## paraelectric SbSI
optB88-vdW results
E_f: -0.4 eV/atom
experiment: SbSI (phase not stated): formation enthalpy = -25.4 kcal/mol (vapour pressure measurement)

## LuNi2B2C (space group I4/mmm, no. 139)
PBE0 results
elastic stiffness coefficient c33: 277 GPa
elastic stiffness coefficient c44: 67.4 GPa
elastic stiffness coefficient c66: 130 GPa
experiment: C33 = 306.8 GPa (77 K, ultrasonic phase method), C44 = 59.7 GPa (77 K, ultrasonic phase method), C66 = 157.1 GPa (77 K, ultrasonic phase method)

## EuF3 (space group Pnma)
PBE results
E_f: -3.6 eV/atom
experiment: formation enthalpy = -1584 kJ/mol

## Ti3SiC2 MAX phase
optB88-vdW results
net magnetic moment μ: 0.0 μB per atom

## ceria (CeO2) (space group Fm-3m)
r²SCANh results
elastic stiffness coefficient c33: 388 GPa
elastic stiffness coefficient c44: 56.3 GPa
elastic stiffness coefficient c66: 56.3 GPa
experiment: C44 = 60 GPa (Brillouin scattering)

## hcp Tm (space group P63/mmc, no. 194)
optB88-vdW results
isotropic shear modulus: 31.1 GPa
aggregate Young's modulus: 76.9 GPa
orientation-averaged Poisson's ratio: 0.235
elastic stiffness coefficient c11: 89.6 GPa
elastic stiffness coefficient c12: 28.2 GPa
elastic stiffness coefficient c13: 26.2 GPa
experiment: shear modulus = 30.4 GPa (hcp, 300 K), Young's modulus = 74 GPa (CRC handbook value), Poisson's ratio = 0.213 (hcp, 300 K), C11 = 92.5 GPa (ultrasonic velocities at room temperature), C12 = 33.5 GPa (ultrasonic velocities at room temperature)

## BaGd2ZnO5 (space group Pnma, no. 62)
PBEsol results
net magnetic moment μ: 0.0 μB per atom

## rock-salt AgCl (space group Fm-3m, no. 225)
r²SCAN0 results
TD: 159 K
experiment: Debye temperature = 180 K

## crednerite CuMnO2
vdW-DF2 results
E_f: -1.5 eV/atom

## rock-salt LiCl (space group Fm-3m, no. 225)
B3LYP results
remark: without LO-TO splitting
highest Γ-point phonon frequency: 134 cm-1
experiment: LiCl (Fm-3m): highest zone-centre phonon = 201 cm⁻¹ (film, far-infrared transmission)

## GdB6 (space group Pm-3m, no. 221)
B3LYP results
E_f: -0.5 eV/atom

## LiMgPO4 (space group Pnma)
HSEsol results
E_f: -2.7 eV/atom